{"formula": "orthorhombic V2MoO8", "sg": "#35", "case": "under biaxial strain of -1% in the (010) plane", "xc": "HSE06", "calculated minimum direct energy gap [eV]": 2.537}
{"formula": "trigonal CSe2", "sg": "#164", "xc": "rVV10", "mean density of states in a window of roughly ±0.4 eV centred on EF [states/eV per atom]": 0.628, "total energy with respect to the Pbcn structure [meV per atom]": 716.5}
{"formula": "Pb2ZnSnTe4", "sg": "P4/mmm", "xc": "SOGGA", "mean density of states in a window of roughly ±0.2 eV centred on EF [states/eV per atom]": 0.229}
{"formula": "Cd3Zn3S2Se4", "sg": "P3m1", "xc": "LDA", "remark": "doubtful: it includes the strain energy of another functional's geometry", "formation enthalpy [eV/atom]": -0.6}
{"formula": "tetragonal SrMg2Ag4", "sg": "#139", "case": "uniaxial strain ∥ [110]: +3%", "xc": "r2SCAN", "remark": "doubtful", "mean density of states in a window of roughly ±0.2 eV centred on EF [states/eV per atom]": 0.333}
{"formula": "Ti5In4Ga", "sg": "P4/mmm", "xc": "MACE-MPA-0 (machine-learned potential)", "volume per atom [Å^3/atom]": 18}
{"formula": "monoclinic AuBi3O6", "sg": "#10", "xc": "HSE06", "calculated E_gap [eV]": 2.3}
{"formula": "MnFe2Si", "sg": "Fm-3m", "case": "+2% biaxial strain in the (001) plane", "xc": "LDA", "magnetic moment per atom [μB per atom]": 0.7, "experimental value": "unstrained MnFe2Si (Fm-3m): saturation moment per atom = 0.575 μB (saturation magnetization)"}